| Crystal | Space group | System | Functional | Remark | Mean atomic volume [Å³ per atom] | expt. |
|---|---|---|---|---|---|---|
| monoclinic ordered CuSr₀.₅Ca₀.₅MgSiN₃ | C2, no. 5 | - | MACE-MPA-0+D3(BJ) (machine-learned potential) | - | 12.0 | - |
| fcc Fe | Fm-3m | - | DFT (r2SCAN) | - | 12.1 | volume = 11.89 Å³/atom (diffraction) |
| La3TiO4Cl5 | Pnma | -3% biaxial strain in the (100) plane | PET-OMat-S (machine-learned potential) | - | 19.3 | - |
| TaZnAl2 | P4/mmm | - | DFT (r2SCAN) | - | 15.2 | - |
| tetragonal Rb₂SnH₅F | I4mm, no. 107 | uniaxial strain ∥ [100]: +0.75% | hybrid DFT (HSE06) | - | 18.1 | - |
| monoclinic Ca₅MgTe₅S | Cm, no. 8 | biaxially strained by +0.75% in the (100) plane | DFT-PBEsol | - | 29.2 | - |
| rhombohedral Be₂Zn₅S₇ | R3m, no. 160 | - | DFT (r2SCAN) | - | 18.1 | - |
| orthorhombic Mn₃Pt₄Ni₄ | Immm, no. 71 | biaxially strained by -0.75% in the (001) plane | SevenNet-l3i5 (machine-learned potential) | not the ground state; doubtful: it relaxed to a cell whose proportions differ from the given one's by over 8% | 13.3 | - |
| rhombohedral CdZn₅S₆ | R3, no. 146 | uniaxial strain ∥ [112̄0]: +1.5% | PET-OMat-S+D3(BJ) (machine-learned potential) | - | 20.5 | - |
| monoclinic Sn₃Ge₇Si₂ | Cm, no. 8 | - | GFN1-xTB (tight binding) | - | 25.7 | - |
| orthorhombic ordered Mg₀.₂₅Zn₀.₇₅Se₀.₇₅Te₀.₂₅ | Amm2, no. 38 | - | PET-OMat-S (machine-learned potential) | - | 25.9 | - |
| monoclinic Sc₂Ge₂Se₇ | C2/m, no. 12 | - | DFT (r2SCAN) | - | 27.3 | - |